Calculated properties

When Al2CdSe2Te2 [C2, no. 5] (C2 ordered phase, 67% dissimilar pairs) is calculated with optB88-vdW, the theoretical band gap is 1.57 eV.
We ran DFT (r2SCAN) on elpasolite AlNaK2F6 ((111)-plane biaxial strain: +2%, cell clamped out of plane) and found that its static dielectric constant is 7.0.
We ran DFT (r2SCAN) on 1T-IrTe2 (+1.5% (11-20) biaxial strain) and found that its density of states within about 0.2 eV of the Fermi level is 0.548 states/eV per atom and its mean Fermi velocity is 5.723 10⁵ m/s.
When Ti2CGa MAX phase [P6_3/mmc, no. 194] is calculated with DFT (PBE), the volume is 13.8 Å³/atom.
When MoRe2O9 [P4/mmm, no. 123] (+3% (110) biaxial strain) is calculated with DFT (LDA), the strain normal to the (110) plane is -2.380 %.
As measured, PtHf (Pm-3m) has a volume of 16.85 Å³/atom (diffraction). We ran DFT (r2SCAN) on B2 PtHf and found that its volume is 18.1 Å³/atom.
When SnSi5Ge6 [Pm] (-1.6% uniaxial strain along [100]) is calculated with HSE06@PBE, the theoretical band gap is 0.69 eV.
We ran DFT (LDA) on SnCdP2 [R3m, no. 160] (-1.6% [1-100] uniaxial strain) and found that its volume is 24.6 Å³/atom.
When SrAl2Ge2 [P-3m1] (on the lattice of SrAl2Si2) is calculated with RPBE, the density of states within about 0.2 eV of the Fermi level is 0.102 states/eV per atom.
We ran HSE06@PBE on MoWSe3Te [P3m1, no. 156] and found that its theoretical band gap is 1.19 eV.
In experiments on NiO (R-3m), the band gap is 4.0 eV (powder, O K-edge x-ray emission and absorption). We ran hybrid DFT (HSE06) on NiO [R-3m, no. 166] and found that its theoretical band gap is 4.54 eV.
When AuAgO [Cmme, no. 67] (+1.6% [100] uniaxial strain) is calculated with PBE0@PBE, the theoretical band gap is 2.31 eV.
As measured, ZrNCl (R-3m) has a volume of 17.29 Å³/atom (diffraction). When alpha-ZrNCl is calculated with CHGNet 0.3.0+D3(BJ) (machine-learned potential), the volume is 19.8 Å³/atom.
Experiment gives SiO2 (P42/mnm) an optical gap of 8.75 eV (single crystal, 290 K, optical absorption threshold). When stishovite (SiO2) [P42/mnm] is calculated with hybrid DFT (HSE06), the theoretical band gap is 7.50 eV.
We ran DFT (r2SCAN) on Zn2Pb2SSe3 [Pm, no. 6] and found that its density is 6.365 g/cm³, its mean distance to the nearest neighbour is 2.518 Å, its lattice constant a is 7.036 Å, its lattice constant b is 4.073 Å, its lattice constant c is 7.775 Å and its β of the conventional cell is 107.6 °.
We ran TPSS on delta-Ga3Ni5 and found that its formation energy is -0.43 eV/atom.
When MgZnSn2O6 [R3] is calculated with DFT (PBEsol), the electron effective mass is 0.24 m_e.
When Zr4CAs4 [I4/mmm, no. 139] (pressure: 1.5 GPa) is calculated with DFT (PBEsol), the volume is 25.2 Å³/atom.
When Ba4EuTi2N6 [P-1] is calculated with PBE+U, the largest spin moment on one atom is 6.700 μB.
We ran DFT (r2SCAN) on Mo2BiCsO8 [P-3m1, no. 164] and found that its volume is 22.0 Å³/atom.
We ran PET-OMat-S (machine-learned potential) on Hf7CN6 [R-3m, no. 166] (remark: without LO-TO splitting) and found that its highest zone-center phonon is 606 cm-1.
When AlBN2 [P-4m2, no. 115] (-1% (100) biaxial strain) is calculated with PBEsol+D3 (remark: doubtful), the hole mass (harmonic mean over directions) is 0.740 m_e.
When Pt2GeSi [P2_1, no. 4] is calculated with DFT (PBEsol), the density of states within about 0.2 eV of the Fermi level is 0.312 states/eV per atom.
In experiments on RbCl (Fm-3m), the highest zone-centre phonon is 118 cm⁻¹ (film, far-infrared transmission). We ran DFT (PBEsol) on RbCl [Pm-3m] (remark: without LO-TO splitting) and found that its highest zone-center phonon is 102 cm-1.